DFT (LDA) run on orthorhombic ScSbTe₃ in Immm, at 4 GPa finished: volume = 27 Å³ per atom
rSCAN run on TiGeO4 in F-43m finished: volume = 23 Å³ per atom
GFN1-xTB (tight binding) run on Ti3CN2 in C2/m, -2% biaxial strain in the (001) plane finished: volume = 9 Å³ per atom
DFT-PBEsol run on orthorhombic ZrTaSi₄ in Amm2 finished: volume = 15 Å³ per atom
PBE+D3(BJ) run on corderoite (Hg3S2Cl2) in I213, at 2 GPa finished: volume = 24 Å³ per atom [observed: Hg3S2Cl2 (I213) at ambient pressure: volume 25.52 Å³/atom (diffraction)]
SevenNet-l3i5 (machine-learned potential) run on orthorhombic CsLuTi₂O₆ in Amm2, at 3 GPa finished: volume = 13 Å³ per atom
DFT-PBEsol run on CoAgCu2Al6 in P3m1, +1.6% uniaxial strain along [0001] finished: volume = 15 Å³ per atom
PET-OMat-S (machine-learned potential) run on Pb3SSe2 in I4/mmm finished: volume = 29 Å³ per atom